Compound & Space group & Case & Method & Result & experiment \\
\hline
AgBiOSe & P4/nmm & - & HSE06 & lattice constant a 3.995 Å; lattice constant c 9.499 Å; density 9.021 g/cm³; mean distance to the nearest neighbour 2.554 Å & - \\
Mn$_{2}$Rh$_{3}$Ge & P$\bar{3}$m1 & at 3 GPa & PBEsol & lattice constant a 4.216 Å; lattice constant c 5.176 Å; density 10.24 g/cm³; mean distance to the nearest neighbour 2.575 Å; shortest distance from Rh to its first shell of neighbours 2.573 Å; longest distance from Rh to its first shell of neighbours 2.598 Å & - \\
C15 ZrCr2 & Fd-3m & +1.5% biaxial strain in the (111) plane & r2SCAN & lattice constant a 7.123 Å; density 7.182 g/cm³; mean distance to the nearest neighbour 2.629 Å; shortest distance from Zr to its first shell of neighbours 2.906 Å; longest distance from Zr to its first shell of neighbours 3.102 Å; strain normal to the (111) plane -1.768 % & unstrained ZrCr2 (phase not stated): density = 6.8 g/cm³; unstrained ZrCr2 (C15, Fd-3m): a = 7.207 Å \\
Ga2TeSe2 & P1 & +1.2% biaxial strain in the (001) plane & r2SCAN & lattice constant a 6.982 Å; lattice constant b 7.011 Å; lattice constant c 6.927 Å; density 5.009 g/cm³; mean distance to the nearest neighbour 2.438 Å; shortest distance from Se to its first shell of neighbours 2.350 Å & - \\
Si$_{3}$As$_{4}$ & P$\bar{4}$3m & - & r2SCAN & lattice constant a 5.327 Å; density 4.217 g/cm³; mean distance to the nearest neighbour 2.398 Å; shortest distance from As to its first shell of neighbours 2.398 Å; longest distance from As to its first shell of neighbours 2.398 Å & - \\
Lu2Pt2O7 & Fd-3m & - & r2SCAN & lattice constant a 10.11 Å; density 10.96 g/cm³; mean distance to the nearest neighbour 2.065 Å; shortest distance from O to its first shell of neighbours 2.018 Å; longest distance from O to its first shell of neighbours 2.188 Å & - \\
Pt3Ni5 & P4/mmm & - & PBEsol & lattice constant a 2.659 Å; lattice constant c 13.88 Å; density 14.87 g/cm³; mean distance to the nearest neighbour 2.517 Å & - \\
iron digermanide & I4/mcm & - & r2SCAN & lattice constant a 5.926 Å; lattice constant c 4.909 Å; density 7.748 g/cm³; mean distance to the nearest neighbour 2.522 Å; shortest distance from Fe to another atom 2.455 Å & a = 5.906, c = 4.95 Å (CuAl2 type), density = 7.7 g/cm³ (tetragonal) \\
Fe5Co2Pt2Ni & P4mm & - & PBEsol & lattice constant a 2.683 Å; lattice constant c 16.58 Å; density 11.77 g/cm³; mean distance to the nearest neighbour 2.495 Å; shortest distance from Ni to its first shell of neighbours 2.455 Å; longest distance from Ni to its first shell of neighbours 2.683 Å & - \\
Zr2Co2Cu & Immm & - & r2SCAN & lattice constant a 3.988 Å; lattice constant b 5.153 Å; lattice constant c 7.416 Å; density 7.931 g/cm³; mean distance to the nearest neighbour 2.430 Å & - \\
NiCuAl & Imma & - & r2SCAN & lattice constant a 4.592 Å; lattice constant b 4.830 Å; lattice constant c 6.636 Å; density 6.734 g/cm³; mean distance to the nearest neighbour 2.460 Å; shortest distance from Ni to its first shell of neighbours 2.351 Å & - \\
Y$_{4}$Zn$_{3}$Ga & R$\bar{3}$m & at 3 GPa & r2SCAN & lattice constant a 4.971 Å; lattice constant c 24.40 Å; density 5.928 g/cm³; mean distance to the nearest neighbour 3.022 Å; shortest distance from Y to its first shell of neighbours 2.999 Å; longest distance from Y to its first shell of neighbours 3.104 Å & - \\
L10 MnPd & P4/mmm & - & r2SCAN & lattice constant a 2.891 Å; lattice constant c 3.565 Å; density 8.990 g/cm³; mean distance to the nearest neighbour 2.713 Å & a = 2.877, c = 3.585 Å (diffraction) \\
C$_{22}$H$_{14}$N$_{2}$ & P2$_{1}$/c & at 4 GPa & HSE06+D3 & lattice constant a 8.842 Å; lattice constant b 4.962 Å; lattice constant c 14.52 Å; density 1.697 g/cm³; mean distance to the nearest neighbour 1.153 Å; shortest distance from C to its first shell of neighbours 1.075 Å & - \\
HfSn$_{2}$PtSe$_{8}$ & P3m1 & - & r2SCAN+rVV10 & lattice constant a 3.778 Å; lattice constant c 24.17 Å; density 6.907 g/cm³; mean distance to the nearest neighbour 2.651 Å & - \\
MnZnGa4O8 & F-43m & +2% biaxial strain in the (111) plane & r2SCAN & lattice constant a 8.476 Å; density 5.756 g/cm³; mean distance to the nearest neighbour 2.006 Å; shortest distance from Zn to its first shell of neighbours 1.986 Å; longest distance from Zn to its first shell of neighbours 2.021 Å; strain normal to the (111) plane -1.489 % & - \\
ordered Sn$_{0.5}$Ge$_{0.5}$Se$_{0.25}$Te$_{0.75}$ & Pm & -1.6% uniaxial strain along [010] & r2SCAN+rVV10 & lattice constant a 4.764 Å; lattice constant b 4.127 Å; lattice constant c 11.84 Å; density 6.025 g/cm³; mean distance to the nearest neighbour 2.719 Å; shortest distance from Ge to its first shell of neighbours 2.517 Å & - \\
perfluoromethane phase II & - & at 1 GPa & HSE06+D3 & lattice constant a 8.276 Å; lattice constant b 4.133 Å; lattice constant c 8.033 Å; density 2.431 g/cm³; mean distance to the nearest neighbour 1.325 Å; shortest distance from C to its first shell of neighbours 1.324 Å & CF4 (C2/c): a = 8.435, b = 4.32, c = 8.48 Å (diffraction, on the paper's own axes) \\
PdPtOCl$_{2}$ & C2/c & - & r2SCAN & lattice constant a 9.094 Å; lattice constant b 9.145 Å; lattice constant c 6.640 Å; density 6.312 g/cm³; mean distance to the nearest neighbour 2.144 Å; β of the conventional cell 132.3 ° & - \\
1T-niobium(IV) telluride & - & - & r2SCAN+D3(BJ) & lattice constant a 3.688 Å; lattice constant c 6.861 Å; density 7.153 g/cm³; mean distance to the nearest neighbour 2.796 Å; shortest distance from Nb to its first shell of neighbours 2.796 Å; longest distance from Nb to its first shell of neighbours 2.796 Å & NbTe2 (P-3m1): a = 3.66 Å (nanostructure); NbTe2 (hexagonal): density = 7.6 g/cm³ (298 K) \\
In$_{7}$P$_{2}$As$_{4}$Sb & R3m & - & r2SCAN & lattice constant a 4.322 Å; lattice constant c 74.29 Å; density 5.335 g/cm³; mean distance to the nearest neighbour 2.623 Å; shortest distance from Sb to its first shell of neighbours 2.746 Å; longest distance from Sb to its first shell of neighbours 2.832 Å & - \\
Zr$_{3}$Co$_{3}$Zn$_{2}$Hg & Amm2 & -4.5% biaxial strain in the (001) plane & PBEsol & lattice constant a 6.341 Å; lattice constant b 11.44 Å; lattice constant c 7.469 Å; density 9.582 g/cm³; mean distance to the nearest neighbour 2.506 Å; shortest distance from Zr to its first shell of neighbours 2.548 Å & - \\
ordered Sn$_{0.5}$Si$_{0.375}$Ge$_{0.125}$ & P3m1 & -0.75% biaxial strain in the (0001) plane & HSE06 & lattice constant a 4.228 Å; lattice constant c 13.95 Å; density 4.856 g/cm³; mean distance to the nearest neighbour 2.483 Å; shortest distance from Sn to its first shell of neighbours 2.591 Å; longest distance from Sn to its first shell of neighbours 2.840 Å & - \\
Cd$_{3}$Mg$_{3}$S$_{2}$Se$_{4}$ & P3m1 & -1% uniaxial strain along [11-20] & HSE06 & lattice constant a 4.227 Å; lattice constant c 20.57 Å; density 4.153 g/cm³; mean distance to the nearest neighbour 2.545 Å; shortest distance from Mg to its first shell of neighbours 2.441 Å; longest distance from Mg to its first shell of neighbours 2.581 Å & - \\
C$_{14}$H$_{6}$Br$_{2}$O$_{2}$ & P$\bar{1}$ & - & rVV10 & lattice constant a 7.213 Å; lattice constant b 7.939 Å; lattice constant c 11.19 Å; density 2.207 g/cm³; mean distance to the nearest neighbour 1.259 Å; shortest distance from C to its first shell of neighbours 1.088 Å & - \\
ordered Sc$_{0.6}$In$_{0.2}$Ga$_{0.2}$N & Imm2 & - & HSE06 & lattice constant a 3.160 Å; lattice constant b 4.519 Å; lattice constant c 15.76 Å; density 5.747 g/cm³; mean distance to the nearest neighbour 2.202 Å & - \\
RuPt$_{2}$AgCu$_{4}$ & R$\bar{3}$m & - & r2SCAN & lattice constant a 4.244 Å; lattice constant c 20.77 Å; density 13.12 g/cm³; mean distance to the nearest neighbour 2.575 Å & - \\
KSnTe$_{2}$ & I4/mcm & - & r2SCAN & lattice constant a 8.689 Å; lattice constant c 7.507 Å; density 4.840 g/cm³; mean distance to the nearest neighbour 3.130 Å & - \\
BaScCuSe$_{3}$ & Cmcm & -3% uniaxial strain along [100] & r2SCAN & lattice constant a 3.943 Å; lattice constant b 14.10 Å; lattice constant c 10.28 Å; density 5.609 g/cm³; mean distance to the nearest neighbour 2.609 Å; shortest distance from Sc to its first shell of neighbours 2.730 Å & - \\
VMo$_{5}$ & Cmmm & - & r2SCAN & lattice constant a 4.419 Å; lattice constant b 9.374 Å; lattice constant c 4.409 Å; density 9.651 g/cm³; mean distance to the nearest neighbour 2.698 Å & - \\
Pd$_{6}$NiAg & P4/mmm & - & PBEsol & lattice constant a 3.861 Å; lattice constant c 7.679 Å; density 11.68 g/cm³; mean distance to the nearest neighbour 2.681 Å; shortest distance from Ni to its first shell of neighbours 2.665 Å; longest distance from Ni to its first shell of neighbours 2.730 Å & - \\
monoclinic aluminum orthoniobate & C2/m & - & r2SCAN & lattice constant a 12.13 Å; lattice constant b 3.764 Å; lattice constant c 6.481 Å; density 4.334 g/cm³; mean distance to the nearest neighbour 1.858 Å; β of the conventional cell 107.8 ° & a = 12.156, b = 3.735, c = 6.489 Å (X-ray powder diffraction, on the paper's own axes) \\